Computed values

1. Cr5Mo4 (I4/mmm): SevenNet-0 (machine-learned potential) (remark: without LO-TO splitting) highest Γ-point phonon frequency 256 cm^-1
2. P2Sb2Ti (Amm2): DFT-HSE06 B0 81 GPa
3. KInSbH (R3m): r2SCAN+D3(BJ) formation enthalpy -0.38 eV/atom
4. AgPt2Se4 (P2/m), V_Pt⁰ center (site 2 of 3), pure-element reservoirs, 28-atom supercell: DFT-HSE06 (remark: doubtful: it includes the strain energy of another functional's geometry) formation enthalpy 2.88 eV
5. YbIr, (110) film, about 12 Å thick: r2SCAN+SOC (remark: 4f levels left out) theoretical band-gap energy 0.00 eV
6. Ni7Ag2 (P-31m), neutral Ni-on-Ag antisite, 27-atom cell: rVV10 density of electronic states g(E) within roughly 0.4 eV on either side of the Fermi level 1.461 states/eV per atom, spin polarisation near the Fermi level -62.39 %, net spin magnetization integrated over the cell 12.52 Bohr magnetons, largest local spin magnetic moment μ_spin 0.629 Bohr magnetons
7. Zr3Nb3C2N4 (P4mm), Pb substituting for Nb (site 1 of 3), 1 in 12: DFT-HSE06 (remark: doubtful: it includes the strain energy of another functional's geometry) substitution energy 6.14 eV
8. Cu2HfPd5 (C2/m), V_Pd⁰ center (next to 4 Hf and 8 Pd), supercell of 32 atoms: DFT-PBEsol density of electronic states g(E) within roughly 0.4 eV on either side of the Fermi level 0.306 states/eV per atom
9. Cu2Se2Sr (P-3m1), V_Sr⁰ center, pure-element reservoirs, 45-atom supercell: r2SCAN+SOC (remark: doubtful: it includes the strain energy of another functional's geometry) formation enthalpy 4.04 eV
10. CdHg2Se2Te (110) surface (Cmc21), thickness t = 19.8 Å: r2SCAN+D3(BJ)-ATM (remark: doubtful: it includes the strain energy of another functional's geometry) specific surface energy 0.28 J m-2
11. Sn3Y5 (I4/mcm): DFT-r2SCAN formation enthalpy -0.82 eV/atom; vs measured: Sn3Y5 (P63/mcm): formation enthalpy -582.4 kJ/mol (calorimetry)
12. Co3Sc2Si (P63/mmc): DFT-r2SCAN theoretical band-gap energy 0.00 eV
13. BaMgS2 (001) surface (Pnma), thickness t = 6.9 Å: HISS theoretical band-gap energy 3.55 eV
14. CeMnNi4 (F-43m), Y substituting for Ce, 1 in 4: DFT-r2SCAN substitution energy -0.08 eV
15. Ag2Mo3O16Te3 (C2), Te_i⁰ center, supercell of 24 atoms: DFT-PBEsol net spin magnetization integrated over the cell 4 Bohr magnetons
16. F8MgY2 (001) surface (C2/m), thickness t = 8.6 Å: DFT (LDA) theoretical band-gap energy 6.54 eV
17. NbPd2 (Immm), Bi_Nb center, on 1 of 9 sublattice sites: OFR2 density of electronic states g(E) within roughly 0.4 eV on either side of the Fermi level 0.685 states/eV per atom
18. Ca4PbTe5 (I4/mmm): PET-MAD-S 1.6 (machine-learned potential) volume 33.1 Å³/atom
19. LiAg2BiCl6 (R3): DFT-HSE06 theoretical max. energy gap near EF 4.192 eV, theoretical highest occupied to lowest unoccupied eigenvalue gap 4.192 eV
20. ScTiPd2 (P4/mmm), (110) surface, 6.7 Å film: DFT-HSE06 theoretical band-gap energy 0.00 eV
21. O6Ti2V (C222), Pd_V center, on 1 of 4 sublattice sites: DFT-PBEsol density of electronic states g(E) within roughly 0.4 eV on either side of the Fermi level 0.265 states/eV per atom, spin polarisation near the Fermi level 25.64 %, net spin magnetization integrated over the cell 0.990 Bohr magnetons, largest local spin magnetic moment μ_spin 0.408 Bohr magnetons
22. CrNiPt2 (P4/mmm), W_Cr center, with 12.5% tungsten: PBEsol+DMFT max. long-lived d moment (PM state) 3.656 Bohr magnetons, maximum short-time (τ = 0) d-shell moment 3.869 Bohr magnetons
23. Fr2HCl (R-3m): GAM (remark: doubtful) reciprocal of the direction-averaged inverse hole effective mass 3.506 m0
24. TiMo3Te8 (Pmm2), neutral Mo-on-Te antisite (site 4 of 4), 24-atom cell: rVV10 density of electronic states g(E) within roughly 0.4 eV on either side of the Fermi level 0.624 states/eV per atom
25. MgZr (P4/nmm), (101) surface, 8.7 Å film: rev-vdW-DF2 (remark: doubtful: it includes the strain energy of another functional's geometry) specific surface energy 1.38 J m-2
26. InMg2PtSr (I4mm): DFT-HSE06 density of electronic states g(E) within roughly 0.2 eV on either side of the Fermi level 0.452 states/eV per atom
27. Ba3MnSb2O6 (P-3): DFT-HSE06 largest local spin magnetic moment μ_spin 4.365 Bohr magnetons
28. FeHfP (100) surface (Pnma), thickness t = 9.3 Å: SevenNet-l3i5 (machine-learned potential) specific surface energy 1.89 J m-2
29. AgAlCaY (110) surface (F-43m), thickness t = 7.7 Å: DFT-HSE06 (remark: doubtful: it includes the strain energy of another functional's geometry) specific surface energy 0.93 J m-2
30. Pd5Sc4Y (101) surface (P4/mmm), thickness t = 13.0 Å: SOGGA density of electronic states g(E) within roughly 0.2 eV on either side of the Fermi level 0.657 states/eV per atom
31. Sb2Se2Te (R-3m), As_Sb center, on 1 of 14 sublattice sites: DD-r2SCANH theoretical max. energy gap near EF 0.890 eV, theoretical highest occupied to lowest unoccupied eigenvalue gap 0.890 eV
32. MgY5Sc4 (P4/mmm), (110) surface, 7.3 Å film: DFT-HSE06 theoretical band-gap energy 0.00 eV